Compound, Space group, Case, Method, Result, expt.
Sr2OTe, P4/nmm, external pressure of 2 GPa, r2SCAN, computed smallest direct gap 2.278 eV, -
MgCd3STe3, P3m1, -, HSE06, computed smallest direct gap 1.630 eV, -
MgRh2S4, Fd-3m, -, AM05+SOC, computed smallest direct gap 0.881 eV, -
Ba2ScTaO6, P4/mmm, "uniaxial strain ∥ [001]: -1.5%, transverse dimensions constant", PBE0, computed smallest direct gap 3.208 eV, "unstrained Ba2ScTaO6 (Fm-3m): band gap = 4.66 eV (powder, diffuse reflectance)"
Be2HgZn2Se5, R3m, -1.5% axial strain in the [11-20] direction, HSE06, computed smallest direct gap 1.463 eV, -
Ta2O5, C2/m, -, TPSS, computed smallest direct gap 3.427 eV, "Ta2O5 (Amm2): band gap = 4.0 eV (powder, diffuse reflectance)"
La2TaNbO8, P2, +0.75% shear strain between [100] and [010], GW (G0W0@r²SCAN), computed smallest direct gap 5.633 eV, -
rhombohedral WS2, -, -, HSE06, computed smallest direct gap 2.322 eV, "smallest direct gap = 2.06 eV (3R, 77 K, A exciton transition energy, exciton binding not added)"
K4OBr2, I4/mmm, +3% axial strain in the [110] direction, r2SCAN, computed smallest direct gap 1.387 eV, -
C4H8N12Se6, P21/c, -, HSE06+D3(BJ), computed smallest direct gap 0.247 eV, -
M-Nb2O5, I4/mmm, -1% uniaxial strain along [110], HSE06, "computed smallest direct gap 3.377 eV; energy relative to the unstrained cell 1.310 meV/atom; uniaxial stress, positive in tension -3.043 GPa", "unstrained Nb2O5 (orthorhombic, Pbam): band gap = 3.5 eV"
Bi3Se3O2, I4/mmm, external pressure of 4 GPa, GAM, computed smallest direct gap 0.417 eV, -
Ba2OTe, P4/nmm, -, r2SCAN, computed smallest direct gap 2.188 eV, "optical gap = 2.93 eV (for light polarised perpendicular to c, at an unstated temperature, by optical absorption, on a thin flake of a single crystal)"
LuCuO2, R-3m, -, r2SCAN, computed smallest direct gap 3.017 eV, -
GaAl3P2As2, Amm2, -2.4% equibiaxial strain in (010), HISS, computed smallest direct gap 2.046 eV, -
Cs3ScF6, Fm-3m, -, WC, computed smallest direct gap 6.577 eV, -